Computed values

Ga5P4As in I-4m2, on the lattice of In5P4As by PBE -> calculated band-gap energy 0.00 eV; vs experiment: unstrained Ga5P4As (alloy, F-43m): band gap 2.2 eV (300 K)
hexagonal disilver oxide in P-3m1, -1% axial strain in the [11-20] direction by PBEsol -> calculated band-gap energy 0.00 eV; vs experiment: unstrained Ag2O (Pn-3m): band gap 1.4 eV